Simulation summary

DFT (PBEsol) gives ordered GeS₀.₂Se₀.₆Te₀.₂ (#160) a theoretical smallest direct gap of 0.339 eV.
HSE06 hybrid DFT gives Ga2Se2Te (I41md) (+0.5% uniaxial strain along [001]) a theoretical smallest direct gap of 2.647 eV, an energy relative to the unstrained cell of 0.090 meV/atom and a uniaxial stress, positive in tension of 0.195 GPa.
DFT-LDA gives CsNaMgSe₂ (#119) a theoretical smallest direct gap of 2.195 eV.
TASK gives ordered Mg₀.₂₅Zn₀.₇₅Se₀.₂₅Te₀.₅S₀.₂₅ (#6) a theoretical smallest direct gap of 1.713 eV.
WC gives LiTaIrAl (#216) (under 12 GPa pressure) a theoretical smallest direct gap of 1.257 eV.
r2SCAN meta-GGA predicts that ordered Sn₀.₇₅Ge₀.₂₅O₂ (#47) has a theoretical smallest direct gap of 1.589 eV.
HSE06 hybrid DFT gives BeCd₂Te₃ (#156) (under biaxial strain of +2.4% in the (0001) plane, other dimensions fixed) a theoretical smallest direct gap of 1.819 eV.
HSE06+D3(BJ) predicts that rhombohedral Bi₂Se₃ (ε_[112̄0] = +2.4%, uniaxial) has a theoretical smallest direct gap of 0.510 eV, an energy relative to the unstrained cell of 3.274 meV/atom and a uniaxial stress, positive in tension of 1.593 GPa. In the lab, unstrained Bi2Se3 (tetradymite type, R-3m) shows a band gap of 0.28 eV.
GAM predicts that FeSi-type RuSi (P213) (-1% biaxial strain in the (111) plane) has a theoretical smallest direct gap of 0.221 eV. Measurements on unstrained RuSi (P213) find a band gap of 0.26 eV (electrical transport).
HSE12 gives RbMgTlF₄ (#107) a theoretical smallest direct gap of 5.709 eV.
HSE06 hybrid DFT gives SiTe₂ (#43) a theoretical smallest direct gap of 1.989 eV.
PBEsol+SOC gives NaLi₂AcP₂ (#164) a theoretical smallest direct gap of 1.038 eV.
DFT (PBEsol) gives SrRu₂O₆ (#162) ((0001) in-plane biaxial strain of -1.5%) (remark: doubtful: the gap is so narrow that the bands may be crossed or inverted) a theoretical smallest direct gap of 0.048 eV. Experimentally, unstrained SrRu2O6 (P-31m) has a band gap of 0.4 eV (single crystal, 10 K, Ru L3 RIXS).
HSE06 hybrid DFT gives Li₄GaBr₅ (#87) a theoretical smallest direct gap of 3.422 eV.
M05 gives AtCl3 (Cmc21) (+3.6% shear strain between [100] and [001]) a theoretical smallest direct gap of 3.285 eV.
DFT (PBEsol) gives BaMg₂As₂ (#139) a theoretical smallest direct gap of 0.863 eV.
vdW-DF predicts that KNaNb2O6 (Pm) (-2.25% biaxial strain in the (001) plane) has a theoretical smallest direct gap of 2.798 eV.
r2SCAN meta-GGA gives ordered Cd₀.₅Zn₀.₅Se (#115) ((001) in-plane biaxial strain of +2%) a theoretical smallest direct gap of 1.301 eV. In the lab, unstrained Cd0.5Zn0.5Se (alloy, F-43m) shows a band gap of 2.1 eV (experimental value quoted from Adachi's 2009 compilation).
WC gives Sr₂GeO₄ (#11) (under 6 GPa pressure) a theoretical smallest direct gap of 3.812 eV.
MVS gives ICl (#63) a theoretical smallest direct gap of 2.413 eV.
PBEsol+D3(BJ) gives ordered Mg₀.₅Cd₀.₅Se₀.₂₅Te₀.₇₅ (#42) a theoretical smallest direct gap of 1.275 eV.
mBJ predicts that AgPN2 (I-42d) (at 12 GPa) has a theoretical smallest direct gap of 3.786 eV.
GW (G0W0@HSE06) gives Ca₃Nb₂O₈ (#166) a theoretical smallest direct gap of 6.302 eV.
r2SCAN meta-GGA predicts that LuInSe₂ (#160) ((0001) in-plane biaxial strain of +0.5%) has a theoretical smallest direct gap of 2.025 eV.
MS2 gives ordered Cs₁.₅Rb₀.₅S (#115) a theoretical smallest direct gap of 2.401 eV.
HSE06 hybrid DFT gives Al₇P₄Sb₃ (#160) a theoretical smallest direct gap of 1.125 eV.
r2SCANh gives RbPbSbCl₆ (#149) (under 1 GPa pressure) a theoretical smallest direct gap of 3.814 eV.
TM predicts that BiIn₂SbTe₆ (#6) (under biaxial strain of +3% in the (001) plane, other dimensions fixed) has a theoretical smallest direct gap of 0.526 eV.
HSE06 hybrid DFT predicts that RbHgScF6 (P312) has a theoretical smallest direct gap of 5.418 eV.
HSE06 hybrid DFT gives ordered In₀.₅Al₀.₅P₀.₅Sb₀.₅ (#160) a theoretical smallest direct gap of 0.246 eV.
HSE06 hybrid DFT gives Al4PAs3 (Amm2) a theoretical smallest direct gap of 2.100 eV.
HISS gives RhGaS (Pmn21) (+2% uniaxial strain along [010], other dimensions held) a theoretical smallest direct gap of 1.190 eV, an energy relative to the unstrained cell of 5.303 meV/atom and a uniaxial stress, positive in tension of 5.245 GPa.